Compound	Space group	Case	expt.	Theory	Remark	Result
K3ScCl6	R-3	Pb substituting for Sc, 1 in 4	-	evGW0@r²SCAN	-	calculated largest energy gap near the Fermi level 4.111 eV; calculated highest occupied to lowest unoccupied eigenvalue gap 2.464 eV
WMoS4	#8	phosphorus atom occupying a sulfur lattice site (P_S) (site 1 of 4), 1 out of 24	undoped WMoS4 (alloy, P63/mmc): band gap 1.4 eV (photoluminescence at ambient conditions)	LDA	-	calculated largest energy gap near the Fermi level 0.700 eV; calculated highest occupied to lowest unoccupied eigenvalue gap 0.000 eV
Li3TaO4	#217	-	Li3TaO4 (alloy, Fm-3m): band gap 4.65 eV	r²SCAN+rVV10	-	calculated largest energy gap near the Fermi level 4.951 eV; calculated highest occupied to lowest unoccupied eigenvalue gap 4.951 eV
Si	P2221	neutral Si vacancy (site 5 of 7), 72-atom cell	undoped Si (cubic, Fd-3m): band gap 1.11 eV	SCC-DFTB (tight binding)	doubtful	calculated largest energy gap near the Fermi level 1.122 eV
MgCdSSe	#26	-	-	DD-r²SCANH	-	calculated largest energy gap near the Fermi level 3.552 eV; calculated highest occupied to lowest unoccupied eigenvalue gap 3.552 eV
SnGe3O8	P2/m	neutral Ge vacancy (site 1 of 2), 48-atom cell	-	HSE	-	calculated largest energy gap near the Fermi level 1.159 eV; calculated highest occupied to lowest unoccupied eigenvalue gap 0.383 eV; total magnetization of the cell 4 μB; max. atomic spin moment m_s 0.812 μB
RbLuO2	#194	-	-	HSE	-	calculated largest energy gap near the Fermi level 5.170 eV; calculated highest occupied to lowest unoccupied eigenvalue gap 5.170 eV
MgBi2O6	P42/mnm	-	optical gap 1.8 eV (at an unstated temperature, on a degenerate n-type polycrystal)	LDA	-	calculated largest energy gap near the Fermi level 1.704 eV; calculated highest occupied to lowest unoccupied eigenvalue gap 0.044 eV
Bi6O3GeS5	#8	near configuration	-	HSE	-	calculated largest energy gap near the Fermi level 0.398 eV; calculated highest occupied to lowest unoccupied eigenvalue gap 0.398 eV
alpha-SrTa2O6	-	bismuth atom occupying a strontium lattice site (Bi_Sr), 1 out of 4	undoped SrTa2O6 (Pnma): band gap 4.4 eV (powder, diffuse-reflection absorption spectroscopy)	HSE	-	calculated largest energy gap near the Fermi level 4.358 eV; calculated highest occupied to lowest unoccupied eigenvalue gap 0.000 eV
K2NaSbCl6	#146	radium atom occupying a potassium lattice site (Ra_K) (site 2 of 2), 1 out of 8	-	GGA-PBEsol	-	calculated largest energy gap near the Fermi level 3.001 eV; calculated highest occupied to lowest unoccupied eigenvalue gap 0.021 eV
Mg2CdZn2O5	R-3m	-	-	HSE	-	calculated largest energy gap near the Fermi level 3.215 eV; calculated highest occupied to lowest unoccupied eigenvalue gap 3.215 eV
beta-BeO	-	-	BeO (wurtzite, P63mc): band gap 10.5 eV (approximate value)	DD-RSH-CAM	-	calculated largest energy gap near the Fermi level 11.41 eV; calculated highest occupied to lowest unoccupied eigenvalue gap 11.41 eV
Cr2TiO4	#15	-	-	HISS	-	calculated largest energy gap near the Fermi level 4.032 eV; calculated highest occupied to lowest unoccupied eigenvalue gap 4.032 eV; max. atomic spin moment m_s 3.214 μB
SiBiTe3	-	lead atom occupying a bismuth lattice site (Pb_Bi) in a sheet, 1 out of 6	-	HSE	-	calculated largest energy gap near the Fermi level 1.556 eV; total magnetization of the cell 1 μB; max. atomic spin moment m_s 0.068 μB
RuSi15Ge16	#217	-	-	GGA-PBEsol	-	calculated largest energy gap near the Fermi level 0.454 eV; calculated highest occupied to lowest unoccupied eigenvalue gap 0.454 eV
cinnabar CdTe	P3121	Ru substituting for Cd, 1 in 12	undoped CdTe (cubic, F-43m): band gap 1.45 eV	HSE	-	calculated largest energy gap near the Fermi level 0.585 eV; calculated highest occupied to lowest unoccupied eigenvalue gap 0.585 eV; total magnetization of the cell 2 μB; max. atomic spin moment m_s 1.641 μB
majindeite (Mg2Mo3O8)	-	iron atom occupying a magnesium lattice site (Fe_Mg) (4-fold site), 1 out of 4	-	B1WC	doubtful: this method may have relaxed the cell to another structure than the given one	calculated largest energy gap near the Fermi level 0.634 eV; calculated highest occupied to lowest unoccupied eigenvalue gap 0.594 eV; max. atomic spin moment m_s 3.832 μB
CdSnSCl2	#63	oxygen atom occupying a chlorine lattice site (O_Cl), 1 out of 12	undoped CdSnSCl2 (orthorhombic): band gap 2.87 eV	mBEEF	-	calculated largest energy gap near the Fermi level 1.925 eV; calculated highest occupied to lowest unoccupied eigenvalue gap 0.672 eV
Zr3HfO8	#25	neutral hafnium self-interstitial (Hf_i), 24-atom host supercell	-	GGA-PBEsol	-	calculated largest energy gap near the Fermi level 1.515 eV; calculated highest occupied to lowest unoccupied eigenvalue gap 0.495 eV
In7GaP7As	#6	-	-	HSE	-	calculated largest energy gap near the Fermi level 1.268 eV; calculated highest occupied to lowest unoccupied eigenvalue gap 1.268 eV
rhombohedral BaBiO3	-	-	-	HSE12s	-	calculated largest energy gap near the Fermi level 0.994 eV; calculated highest occupied to lowest unoccupied eigenvalue gap 0.994 eV
double perovskite Ca2OsInO6	-	neutral fluorine interstitial (F_i), 40-atom host supercell	-	r²SCAN	not the ground state	calculated largest energy gap near the Fermi level 0.565 eV; calculated highest occupied to lowest unoccupied eigenvalue gap 0.000 eV
In3GaN4	#121	-	-	HSE	-	calculated largest energy gap near the Fermi level 0.952 eV; calculated highest occupied to lowest unoccupied eigenvalue gap 0.952 eV